We ran BEEF-vdW on Na2CdSnS4 [C2] and found that its formation energy per atom is -0.8 eV atom⁻¹. We ran rev-vdW-DF2 on rock-salt CaS [Fm-3m] and found that its TO phonon frequency at Γ is 231 1/cm. In the lab, it shows a zone-centre TO phonon of 229 cm⁻¹. When Li2In2SiSe6 [Cc] is calculated with DFT-PBE, the formation energy per atom is -0.8 eV atom⁻¹. We ran BEEF-vdW on rock-salt europium(II) telluride [Fm-3m] and found that its bulk modulus B_0 is 29 GPa. Experiment gives it a bulk modulus of 40 GPa. We ran revPBE on Bi2ZnB2O7 (bismuth zinc oxyborate) [Pba2] and found that its formation energy per atom is -1.6 eV atom⁻¹. When BaCuTeF [P4/nmm] is calculated with r2SCAN+D4, the lattice parameter a is 4.405 Å and the c-axis length is 9.373 Å. As measured, BaCuTeF (P4/nmm) has a = 4.43, c = 9.371 Å (cell quoted from ICSD entry 245624). We ran rev-vdW-DF2 on wolframite InTaO4 [P2/c] and found that its shear modulus (isotropic average) is 70.1 GPa, its Young's modulus (isotropic average) is 185 GPa, its orientation-averaged Poisson's ratio is 0.323, its elastic stiffness c11 is 248 GPa, its elastic stiffness c12 is 146 GPa and its elastic stiffness c13 is 143 GPa. When α-manganese sesquioxide [Pbca] is calculated with r2SCAN0, the calculated direct band gap is 3.34 eV. Experimentally, Mn2O3 (ζ, perovskite, P-1) has a band gap of 0.45 eV (direct). We ran vdW-DF3-opt2 on L12 TaRh3 and found that its lattice parameter a is 3.867 Å. In the lab, TaRh3 (Pm-3m) shows a = 3.86 Å (L1_2). When Cs2CuCl4 (cesium tetrachlorocuprate(II)) [Pnma] is calculated with r2SCAN0, the characteristic Debye temperature Θ is 121 K. When Cs3As (caesium arsenide) [P6_3cm] (using the r2SCAN-rVV10 relaxed structure) is calculated with G0W0@r2SCAN, plus r2SCAN's shift by spin-orbit coupling, the calculated E_gap is 0.8 eV. We ran revPBE, Reuss's bound, as under hydrostatic pressure on O'3-sodium nickelate [C2/m] and found that its bulk modulus B_0 is 88 GPa. In experiments on it, the bulk modulus is 119.6 GPa (monoclinic Jahn-Teller distorted layered, 290 K, high-pressure neutron powder diffraction). We ran r2SCAN0 on hexagonal tantalum diboride and found that its bulk modulus B_0 is 336 GPa. As measured, TaB2 (P6/mmm) has a bulk modulus of 336.3 GPa (AlB2-type hexagonal, powder, equation of state from high-pressure X-ray diffraction). When BaAg2SnS4 [I222] is calculated with DFT-r2SCAN, the formation energy per atom is -0.9 eV atom⁻¹. When A15 trivanadium silicide is calculated with optB86b-vdW, the total magnetic moment per atom is 0.0 μ_B/atom. We ran LAK on Rh2FeSn [I4/mmm] and found that its total magnetic moment per atom is 1.1 μ_B/atom. As measured, Rh2FeSn (I4/mmm) has a saturation moment per atom of 0.925 μB. We ran DFT-HSE06 on chalcopyrite CdSnP2 [I-42d] and found that its c-axis length is 11.566 Å. Experimentally, it has a = 5.9, c = 11.518 Å (chalcopyrite, 298 K). We ran DFT-HSE06 on cubic Laves phase LaIr2 and found that its V/N is 19 Å³/atom. As measured, it has a volume of 18.92 Å³/atom (diffraction). When thenardite-type cadmium orthosilicate is calculated with r2SCAN+D4, the V/N is 12 Å³/atom. When NaSb [P2_1/c] is calculated with OFR2, the formation energy per atom is -0.4 eV atom⁻¹. Measurements on NaSb (P21/c) find a formation enthalpy of -66.11 kJ/mol, or -0.3426 eV/atom (selected value of Hultgren et al.). We ran SCAN on Na2Ti2Sb2O [I4/mmm] (remark: in its own antiferromagnetic order) and found that its total magnetic moment per atom is 0.0 μ_B/atom. When chalcopyrite ZnSnAs2 [I-42d] is calculated with HSEsol, the formation energy per atom is -0.2 eV atom⁻¹. In experiments on it, the formation enthalpy is -58.6 kJ/mol, or -0.152 eV/atom. When awaruite (FeNi3) is calculated with DFT-r2SCAN, the elastic stiffness c33 is 294 GPa, the elastic stiffness c44 is 147 GPa and the elastic stiffness c66 is 147 GPa. When FeNi3 (Pm-3m) is measured, the C44 is 124 GPa (298 K). We ran DFT-PBEsol on KOs2O6 [Fd-3m] and found that its total magnetic moment per atom is 0.0 μ_B/atom. When Zn2P2S6 (zinc phosphorus trisulfide) [C2/m] is calculated with r2SCAN+D3, the formation energy per atom is -0.5 eV atom⁻¹. We ran DFT-r2SCAN on perovskite MgNi3C and found that its cohesive energy per atom is 4.75 eV atom⁻¹. We ran r2SCAN+rVV10 with independent particles and HSE06's gap, where absorption reaches 1 per μm on Cs4Ge(P2Se6)2 [Pca2_1] (using the r2SCAN-rVV10 relaxed structure) and found that its calculated optical gap E_opt is 2.27 eV. As measured, Cs4Ge(P2Se6)2 (orthorhombic) has a band gap of 2.0 eV. We ran AM05 on rock-salt hafnium mononitride and found that its elastic stiffness c33 is 648 GPa, its elastic stiffness c44 is 121 GPa and its elastic stiffness c66 is 121 GPa. In experiments on it, the C44 is 150 GPa (295 K, neutron scattering). When Na2Ti6O13 (sodium hexatitanate) [C2/m] is calculated with optB88-vdW, the lattice parameter a is 15.128 Å, the lattice parameter b is 3.742 Å, the c-axis length is 9.245 Å and the β is 98.82 °. When pseudo-hollandite TlCr5Se8 is calculated with optB86b-vdW, the total magnetic moment per atom is 0.2 μ_B/atom. When tetragonal KO2 [I4/mmm] is calculated with AM05, the total magnetic moment per atom is 0.3 μ_B/atom. When L12 Zr3Al is calculated with PBE+D3, the shear modulus (isotropic average) is 60.4 GPa, the Young's modulus (isotropic average) is 152 GPa, the orientation-averaged Poisson's ratio is 0.262, the elastic stiffness c11 is 158 GPa, the elastic stiffness c12 is 81.1 GPa and the elastic stiffness c13 is 81.1 GPa. When Zr3Al (Pm-3m) is measured, the Young's modulus is 135 GPa (L1_2).